With PET-MAD-S 1.6 (machine-learned potential), we obtain for TiWC (P3m1) (2.5 GPa) (remark: without LO-TO splitting) a highest optical phonon frequency at Γ of 675 cm^-1.
Calculations on CaF2-type cobalt disilicide (biaxially strained by -1.5% in the (110) plane) with DFT-PBEsol (remark: without LO-TO splitting) yield a highest optical phonon frequency at Γ of 366 cm^-1.
Calculations on D022 tantalum trialuminide (I4/mmm) with DFT-PBEsol (remark: without LO-TO splitting) yield a highest optical phonon frequency at Γ of 361 cm^-1.
Calculations on TiSi₂O₆ (C2) ((100) plane strained biaxially by +2%, remaining dimensions unchanged) with DFT-r2SCAN (remark: without LO-TO splitting) yield a highest optical phonon frequency at Γ of 1123 cm^-1.
Calculations on copper scandium oxide (P6₃/mmc) (fixed CuGaO₂ cell) with DFT-r2SCAN (remark: without LO-TO splitting) yield a highest optical phonon frequency at Γ of 846 cm^-1.
Calculations on gamma-indium monoselenide (+1% [0001] uniaxial strain) with PBE+D3(BJ) (remark: without LO-TO splitting) yield a highest optical phonon frequency at Γ of 222 cm^-1. In experiments on unstrained InSe (gamma (layered), R3m), the highest zone-centre phonon is 227 cm⁻¹ (Raman).
With DFT-PBE, we obtain for AgCuCl2 (P3m1) (+3.6% biaxial strain in the (0001) plane) (remark: without LO-TO splitting) a highest optical phonon frequency at Γ of 224 cm^-1.
Calculations on Co₄GeSi₃ (R3) (4.5 GPa) with GFN1-xTB (tight binding) (remark: without LO-TO splitting) yield a highest optical phonon frequency at Γ of 434 cm^-1.
Calculations on In₂PAs (P4̄m2) with GFN1-xTB (tight binding) (remark: without LO-TO splitting) yield a highest optical phonon frequency at Γ of 327 cm^-1.
With DFT-r2SCAN, we obtain for HfSiC2 (P63mc) (+1.5% biaxial strain in the (10-10) plane, other dimensions held) (remark: without LO-TO splitting) a highest optical phonon frequency at Γ of 827 cm^-1.
Calculations on GaScO₃ (C2/m) with MACE-MPA-0+D3(BJ) (machine-learned potential) (remark: without LO-TO splitting) yield a highest optical phonon frequency at Γ of 687 cm^-1.
With PBE+D3(BJ), we obtain for indium monotelluride (P6̄m2) (fixed InSe cell) (remark: without LO-TO splitting) a highest optical phonon frequency at Γ of 238 cm^-1.
Calculations on Mg₄SeTe₃ (P3m1) ((0001) plane strained biaxially by +1.5%, remaining dimensions unchanged) with DFT-PBE (remark: without LO-TO splitting) yield a highest optical phonon frequency at Γ of 284 cm^-1.
With PET-MAD-S 1.6 (machine-learned potential), we obtain for TlGaAlSb₃ (P3m1) (remark: without LO-TO splitting) a highest optical phonon frequency at Γ of 315 cm^-1.
With EAM (force field), we obtain for FePtNi₆ (P4/mmm) (remark: without LO-TO splitting) a highest optical phonon frequency at Γ of 308 cm^-1.
Calculations on Au₂CuSn₃ (Cmc2₁) with PET-OMAD-S (machine-learned potential) (remark: without LO-TO splitting) yield a highest optical phonon frequency at Γ of 196 cm^-1.
Calculations on BaSrPCl (P4/mmm) with DFT-r2SCAN (remark: without LO-TO splitting) yield a highest optical phonon frequency at Γ of 195 cm^-1.
Calculations on In₂Al₃BN₆ (Cm) with PET-MAD-S 1.6 (machine-learned potential) (remark: without LO-TO splitting) yield a highest optical phonon frequency at Γ of 865 cm^-1.
Calculations on Ga₂AlSb₃ (Imm2) (6 GPa) with DFT-PBE (remark: without LO-TO splitting) yield a highest optical phonon frequency at Γ of 342 cm^-1.
Calculations on BaReO₃ (P6₃/mmc) with PET-OMat-S (machine-learned potential) (remark: without LO-TO splitting) yield a highest optical phonon frequency at Γ of 624 cm^-1.
Calculations on CuMnVF6 (P42nm) with MACE-MPA-0 (machine-learned potential) (remark: without LO-TO splitting) yield a highest optical phonon frequency at Γ of 475 cm^-1.
With SevenNet-l3i5 (machine-learned potential), we obtain for MnCoB₂ (P2₁/m) (remark: without LO-TO splitting) a highest optical phonon frequency at Γ of 779 cm^-1.
Calculations on carbon (Fmmm) (+1% [100] uniaxial strain) with rev-vdW-DF2 (remark: without LO-TO splitting) yield a highest optical phonon frequency at Γ of 1542 cm^-1. In the lab, C (Fmmm) shows a highest zone-centre phonon of 1584 cm⁻¹ (nanostructure, Raman).
Calculations on B2 TiRu (biaxially strained by -0.8% in the (001) plane) with DFT-PBE (remark: without LO-TO splitting) yield a highest optical phonon frequency at Γ of 226 cm^-1.